DFT results

lanarkite (Pb2SO5) (+1% biaxial strain in the (001) plane) was studied in HSE06@PBE, where its calculated bandgap energy equals 4.3 eV. hexagonal WMo2N3 [P-6m2] (-2% biaxial strain in the (11-20) plane) was studied in PET-OMat-S (machine-learned potential), where its V/N equals 10 Å³ per atom. tetragonal AsNbS4 [I-4] was studied in B3LYP, where its calculated direct band gap equals 1.085 eV. Within DFT-r2SCAN, CuPt-ordered GaAlAs2 (at 2 GPa) is found to have a V/N of 22 Å³ per atom. Within revPBE+D3(BJ), orthorhombic In3PAsSb [Imm2] is found to have a θD from the mean sound velocity of 227.8 K. Within PET-MAD-S 1.6 (machine-learned potential), trigonal AlBN2 [P3m1] (-1.5% biaxial strain in the (0001) plane) is found to have an energy relative to the unstrained structure of 7.505 meV/atom and a mean in-plane stress σ∥ (positive = tensile) of -10.12 GPa. Within SevenNet-l3i5 (machine-learned potential), trigonal RhRu2Al3 [P-3m1] is found to have a V/N of 13 Å³ per atom. A 2D sheet of Ga2S3 was studied in DFT-PBE, where its lowest ω_opt(Γ) (< 0 if imaginary) equals -179.6 cm⁻¹. orthorhombic Ge2N2O [Cmc21] was studied in DFT-PBE, where its V/N equals 14 Å³ per atom. Experimentally, it has a volume of 13.68 Å³/atom (diffraction). Within DFT-PBE, rhombohedral Zn2SnSiO6 [R3] (+1.12% shear strain between [0001] and [1-100]) is found to have an energy relative to the unstrained structure of 0.347 meV/atom and a shear component of the stress tensor of 0.960 GPa. Within GFN1-xTB (tight binding), tetragonal In2PAs [P-4m2] (+0.75% biaxial strain in the (001) plane) is found to have an energy relative to the unstrained structure of 0.575 meV/atom and a mean in-plane stress σ∥ (positive = tensile) of 0.453 GPa. monoclinic PtNi3SiGe3 [Pm] was studied in DFT-PBE, where its smallest first-neighbour distance of silicon equals 2.339 Å and its maximum first-shell bond length around silicon equals 2.825 Å. Within DFT-r2SCAN, monoclinic Co6HfZr2Si6 [C2/m] (+3% biaxial strain in the (100) plane) is found to have a calculated bandgap energy of 0.0 eV. Within DFT-PBEsol, monoclinic NaCu3S2 [C2/m] is found to have a ΔHf of -0.4 eV/atom. Pb2SSe [P4/mmm] was studied in DFT-PBE, where its relative total energy (R3m phase taken as zero) equals -171.1 meV/atom. cubic Ti4C3N [Pm-3m] was studied in DFT-r2SCAN, where its Poisson's ratio (Voigt–Reuss–Hill average) equals 0.198, its longitudinal wave speed cL in a polycrystal equals 10.47 km/s, its aggregate shear-wave velocity VS equals 6.422 km/s and its θD from the mean sound velocity equals 980.2 K. Within AM05, monoclinic MnFe4Ni11 [Cm] is found to have a magnetization M of 1.3 μB/atom. trigonal Mg2CdZnO4 [P3m1] (-1% biaxial strain in the (11-20) plane) was studied in PET-OMat-S (machine-learned potential), where its lowest ω_opt(Γ) (< 0 if imaginary) equals 58.85 cm⁻¹. Within DFT-PBE, PbCr2GeO6 [P4mm] (remark: doubtful: it includes the strain energy of another functional's geometry) is found to have a ΔHf of -1.5 eV/atom. Within DFT-PBEsol, hexagonal CaMg4Zr [P-6m2] (remark: doubtful: it includes the strain energy of another functional's geometry) is found to have a ΔHf of 0.1 eV/atom. rhombohedral IrCo [R-3m] (+1.2% uniaxial strain along [0001]) was studied in optB88-vdW, where its density of electronic states g(E) within roughly 0.4 eV on either side of the Fermi level equals 1.308 states/eV per atom and its highest spin magnetic moment among all atomic sites equals 1.398 μ_B. tetragonal BaPbHf2O6 [P4/mmm] was studied in SevenNet-l3i5 (machine-learned potential), where its G_VRH equals 87.26 GPa, its Hill-averaged Young's modulus equals 221.5 GPa, its elastic constant C11 equals 307.6 GPa, its elastic constant C12 equals 88.05 GPa, its elastic constant C13 equals 85.17 GPa and its elastic constant C33 equals 309.3 GPa. Within DFT-PBE, GeSiN2O [P21] (+1.5% biaxial strain in the (100) plane) is found to have a cell length a of 5.381 Å, a unit-cell parameter b of 5.104 Å, a lattice constant c of 5.510 Å, a theoretical density of 3.565 g/cm3, a ⟨dNN⟩ of 1.712 Å and a smallest first-neighbour distance of silicon of 1.641 Å. Within rSCAN, a 2D sheet of Sn3PbO4 (remark: doubtful) is found to have an ionisation energy of 5.8 eV. RuPtAgAl [P42/mmc] was studied in DFT-PBEsol, where its V/N equals 15 Å³ per atom. monoclinic Pb2SeTe [Pm] (+1.5% biaxial strain in the (010) plane) was studied in GFN1-xTB (tight binding), where its V/N equals 29 Å³ per atom. hexagonal InGaSSe [P-6m2] (-3% uniaxial strain along [1-100]) was studied in PET-OMat-S+D3(BJ) (machine-learned potential), where its energy relative to the unstrained structure equals 4.932 meV/atom and its uniaxial stress (tension positive) equals -2.131 GPa. Tl2CdSe2O6 [R-3m] was studied in DFT-r2SCAN, where its V/N equals 17 Å³ per atom. monoclinic HfTiN2 [C2] (-1.2% biaxial strain in the (001) plane) was studied in DFT-PBEsol, where its calculated bandgap energy equals 0.0 eV. Within HSE06@PBE, trigonal In4GaAlN6 [P3m1] is found to have a calculated direct band gap of 1.165 eV. Within PET-OMat-S+D3(BJ) (machine-learned potential), LiAgCl2 [R3m] is found to have a G_VRH of 4.13 GPa, a Hill-averaged Young's modulus of 11.82 GPa, an elastic constant C11 of 29.84 GPa, an elastic constant C12 of 22.61 GPa, an elastic constant C13 of 26.32 GPa and an elastic constant C33 of 52.96 GPa. Within HSE06@PBE, MgZn3O4 [Pmm2] (+1.5% biaxial strain in the (001) plane) is found to have a calculated direct band gap of 2.898 eV. Measurements on MgZn3O4 (alloy, P63mc) find a band gap of 3.83 eV (film, optical absorption).